First-principles data

Within PBEsol, tetragonal SnZrBa2O6 [#123] is found to have a compression modulus of 158 GPa.
tetragonal AuPd6Cd [#123] was studied in SevenNet-0 (machine-learned potential), where its compression modulus equals 144 GPa.
cubic PbSnO3 (lead metastannate) [#221] (constrained to the BaSnO3 lattice) was studied in PBE, where its compression modulus equals 116 GPa.
cubic HfAs [#225] was studied in PBE, where its compression modulus equals 127 GPa.
Within r2SCAN, cubic germanium telluride is found to have a compression modulus of 53 GPa. When GeTe (R3m) is measured, the bulk modulus is 36.7 GPa (resonant ultrasound spectroscopy at room temperature).
tetragonal Ni5Pd4Fe2Mn [#99] was studied in PET-OMat-S (machine-learned potential), where its compression modulus equals 123 GPa.
monoclinic Ni5Pt2Fe3 [#12] was studied in PET-OMat-S (machine-learned potential), where its compression modulus equals 259 GPa.
cubic Ca3GeO [#221] (constrained to the Ca3PbO lattice) was studied in MACE-MPA-0 (machine-learned potential), where its compression modulus equals 47 GPa.
wurtzite cadmium sulfide [#186] was studied in LDA, where its compression modulus equals 64 GPa. Measurements on it find a bulk modulus of 59 GPa (hexagonal, 293 K, polycrystal average from single-crystal data).
Within PBEsol, hexagonal Na3As (sodium arsenide) [#194] is found to have a compression modulus of 24 GPa. Measurements on it find a bulk modulus of 24.5 GPa (α).
Within r2SCAN, monoclinic ordered Si0.5Ge0.5 [#8] is found to have a compression modulus of 85 GPa.
Within PBEsol, PbSnO2S [P4/mmm] is found to have a compression modulus of 101 GPa.
Ru [Fm-3m] was studied in AM05, where its compression modulus equals 347 GPa. Experiment gives Ru (phase not stated) a bulk modulus of 314.7 GPa (single crystal, 73 K, Reuss value from single-crystal elastic constants).
Within MACE-MPA-0 (machine-learned potential), HfVO4 [R-3m] is found to have a compression modulus of 260 GPa.
Within r2SCAN, cubic ReMgSr2O6 [#225] is found to have a compression modulus of 147 GPa.
MoFeNi2 [Pmmm] was studied in MACE-MPA-0 (machine-learned potential), where its compression modulus equals 194 GPa.
CuGaSSe [Pmm2] was studied in PET-OMAD-S+D3(BJ) (machine-learned potential), where its compression modulus equals 82 GPa.
Within SevenNet-0 (machine-learned potential), VRu2TaO8 [Cmm2] is found to have a compression modulus of 208 GPa.
Within PET-OMat-S (machine-learned potential), trigonal HgMg5Se5Te [#156] is found to have a compression modulus of 42 GPa.
rhombohedral AlInSc2O6 [#146] was studied in SevenNet-0 (machine-learned potential), where its compression modulus equals 173 GPa.
In2GaAlS6 [R3] was studied in SevenNet-l3i5 (machine-learned potential), where its compression modulus equals 81 GPa.
rhombohedral GaInS3 [#148] was studied in MACE-MPA-0 (machine-learned potential), where its compression modulus equals 79 GPa.
Within PET-OMat-S (machine-learned potential), LiCu2 [P-3m1] is found to have a compression modulus of 85 GPa.
Within r2SCAN, tetragonal Al3PAs2 [#119] is found to have a compression modulus of 81 GPa.